{"formula": "delafossite YbAgO2", "case": "neutral Yb vacancy (VYb), 28-atom host supercell", "xc": "HSE06", "N(E) within ~0.4 eV of E_F [states/eV per atom]": 0.617}
{"formula": "TiMnGaC", "sg": "P63mc", "case": "neutral Ga interstitial, 32-atom cell", "xc": "HSE06", "N(E) within ~0.4 eV of E_F [states/eV per atom]": 0.350, "spin polarization ratio near the Fermi energy [%]": 29.91, "maximum spin magnetic moment on a single atom [Bohr magnetons]": 2.823}
{"formula": "(10-10) Ta2VFe3 surface", "sg": "P63/mmc, #194", "case": "8.4 Å thick", "xc": "PBEsol", "electron work function [eV]": 4.41}
{"formula": "Sn3S3Se2Te", "sg": "Cm, #8", "xc": "HSE12s+SOC", "calculated direct band gap [eV]": 0.734}
{"formula": "KLiAgVO4", "sg": "I-4, #82", "xc": "PBEsol+U", "remark": "doubtful", "harmonic mean of the directional hole effective masses [m_e]": 4.941}
{"formula": "(001) SrLaCo surface", "sg": "Cmcm, #63", "case": "9.8 Å thick", "xc": "r2SCAN", "N(E) within ~0.2 eV of E_F [states/eV per atom]": 0.899}
{"formula": "Pb2SeTe", "sg": "Pmn21, #31", "case": "Cl incorporated on the Te sublattice (ClTe), 1 in every 8 substituted", "xc": "r2SCAN", "calculated maximum gap around the Fermi energy [eV]": 0.580, "calculated energy of the lowest unoccupied state relative to the highest occupied state [eV]": 0.000, "lab value": "undoped PbSe0.5Te0.5 (alloy, Fm-3m): band gap 0.3 eV (300 K, optical gap)"}
{"formula": "LaZnNiGe2", "sg": "I-4m2", "case": "Au substituting for Zn, 1 in 5", "xc": "HSE06", "substitution energy [eV]": 0.14}
{"formula": "BaCu", "sg": "R-3m, #166", "xc": "HSE12", "remark": "doubtful: the average over energy may be far from the value at the Fermi level itself, and can even change the other way", "N(E) within ~0.4 eV of E_F [states/eV per atom]": 0.590}
{"formula": "(10-10) Zr2Ga surface", "sg": "P63/mmc, #194", "case": "4.2 Å thick", "xc": "r2SCAN", "N(E) within ~0.2 eV of E_F [states/eV per atom]": 1.575}
{"formula": "Cd2ZnS3", "sg": "Cc", "xc": "GW (G₀W₀@r2SCAN)", "calculated VBM–CBM gap [eV]": 2.46}
{"formula": "(001) FeAuZn surface", "sg": "P4/nmm, #129", "case": "9.5 Å thick", "xc": "r2SCAN", "electron work function [eV]": 4.58}